Compound	Symmetry	System	experimental value	Functional	Remark	Result
trigonal ordered In₀.₅Al₀.₅P₀.₅As₀.₅	P3m1	-	-	DFT-PBE	-	E_f -0.37 eV atom⁻¹
Ta2NbC2Si	I4mm	-	-	DFT-PBEsol	doubtful	ρ0λ along c 69.17 10⁻¹⁶ Ω m²
cubic AgCrF₆Rb₂	Fm-3m	-	-	DFT-r2SCAN	-	magnetic moment per atom 0.30 μ_B/atom
Ni2In-type GaMnPt	-	ferromagnetic order	GaMnPt (P63/mmc): saturation moment per atom 1.1 μB (single crystal, 2 K, SQUID-VSM magnetometry)	DFT-r2SCAN	-	magnetic moment per atom 1.35 μ_B/atom
RhCo	R-3m	-0.8% uniaxial strain along [0001]	-	DFT-PBEsol	-	calculated Eg 0.00 eV
fcc Ag	-	-	plasma energy 9.12 eV (Drude model)	PBE+D3(BJ)	-	Fermi-surface average of vF 14.19 10⁵ m/s; direction-averaged ωp 9.203 eV; ρ × λ (directional average) 8.384 10⁻¹⁶ Ω m²
HfMoB4	Pmmm	-	-	MACE-MPA-0 (machine-learned potential)	-	Hill-averaged shear modulus GH 186.7 GPa; Young's modulus E in the Hill approximation 450.6 GPa
NiAs-type PtSb	P63/mmc	-	-	DFT-PBE	-	resistivity–mean free path product in the basal plane 10.12 10⁻¹⁶ Ω m²; ρ0λ along c 11.01 10⁻¹⁶ Ω m²
Hf2VCN2	P3m1	-	-	DFT-PBEsol	doubtful: it includes the strain energy of another functional's geometry	E_f -1.56 eV atom⁻¹
V2TaMoSi4	Pmm2	-	-	SevenNet-l3i5 (machine-learned potential)	doubtful: it relaxed to a cell whose proportions differ from the given one's by over 8%	frequency of the lowest Γ-point optical mode (negative values denote imaginary frequencies) 81.57 cm-1
monoclinic ordered Ba₀.₅Sr₀.₅Hf₀.₅Zr₀.₅O₃	P2/m	P = 2 GPa	-	DFT-PBE	-	direction-averaged hole mass mh (harmonic mean) 1.276 m_0
tetragonal ordered AlAs₀.₅P₀.₅	P-4m2	-	-	GW (G₀W₀@PBE)	-	calculated Eg (direct) 2.153 eV
trigonal ordered CdSe₀.₇₅Te₀.₂₅	P3m1	under uniaxial strain of +3% in the [0001] direction, other dimensions fixed	-	bond-order (force field)	-	frequency of the lowest Γ-point optical mode (negative values denote imaginary frequencies) 37.33 cm-1
tetragonal Bi₂BrLuO₄	P4/mmm	constrained to the NdBi₂O₄Br lattice	-	DFT-PBE	-	nearest-neighbor distance averaged over all atoms 2.455 Å; mean distance between the lutetium site and the 8 closest atoms 2.390 Å
Pb2CoN2	I4/mmm	-	-	DFT-PBEsol	not the ground state	ρ 9.999 g cm⁻³; nearest-neighbor distance averaged over all atoms 2.006 Å; a 3.799 Å; lattice constant c 11.54 Å; mean distance between the cobalt site and the 2 closest atoms 1.764 Å
Cs2LiSbCl6	P4/mmm	P4/mmm order with 33% unlike pairs	-	DFT-PBEsol	-	ρ 3.400 g cm⁻³; nearest-neighbor distance averaged over all atoms 2.763 Å
rhombohedral SSeTi	R3m	-	-	LAK	doubtful: it includes the strain energy of another functional's geometry	E_f -1.16 eV atom⁻¹
rhombohedral Al₂GaN₆Sc₃	R3	-	-	PET-OMAD-S (machine-learned potential)	without LO-TO splitting	highest-frequency Γ mode without LO–TO splitting 676 cm-1
α-CaF₂	-	-	smallest direct gap 11.7 eV (fluorite, single crystal, Γ15-Γ1 interband transition, above exciton peak, reflection spectra)	GW (G₀W₀@PBE)	-	calculated Eg (direct) 11.01 eV
GaBNP	P3m1	at 1.5 GPa	-	rev-vdW-DF2	-	ΔV/V -3.261 %
triclinic ordered Na₀.₇₅Li₀.₂₅FeO₂	P1	-	-	DFT-PBE	-	magnetic moment per atom 0.00 μ_B/atom
Y2Pb2O7	Fd-3m	-	-	SevenNet-0 (machine-learned potential)	-	E_f -1.88 eV atom⁻¹
hexagonal Co₃GePd₃Si₂	P-6	-	-	WC	-	magnetic moment per atom 0.20 μ_B/atom
trigonal Ga₂NP	P3m1	-	-	DFT-PBEsol	-	c44 51.58 GPa
GeSe	-	nanosheet	-	optB88-vdW	doubtful: it relaxed to a cell whose proportions differ from the given one's by over 8%	electron affinity (EA) 3.68 eV
monoclinic AgFe₂LiO₄	P2/m	-	-	DFT-PBE	-	ρ 4.925 g cm⁻³; nearest-neighbor distance averaged over all atoms 1.975 Å; a 5.318 Å; unit-cell edge length b 3.059 Å; lattice constant c 6.291 Å; angle between the a and c axes of the conventional cell 106.9 degrees
trigonal ordered Cd₀.₂₅Mg₀.₇₅S	P3m1	-	-	WC	-	cell volume per atom 23.1 Å3/atom
rock-salt ZnTe	Fm-3m	-	-	SevenNet-l3i5 (machine-learned potential)	-	energy relative to wurtzite 291.4 meV atom⁻¹
wurtzite BP	P6₃mc	-1% biaxial strain parallel to (0001)	-	DFT (LDA)	-	frequency of the lowest Γ-point optical mode (negative values denote imaginary frequencies) 219.1 cm-1
orthorhombic ordered W₀.₅Mo₀.₅N	Imm2	+1.6% biaxial strain parallel to (010)	-	MS2	-	density of states N(E) averaged over approximately EF ± 0.2 eV 0.402 states/eV per atom
cubic Co₃NiSi₈	Pm-3m	-	-	DFT-r2SCAN	-	density of states N(E) averaged over approximately EF ± 0.4 eV 0.287 states/eV per atom
hexagonal Co₆Ge₅SiZr	P-6m2	-	-	DFT-r2SCAN	-	calculated Eg 0.00 eV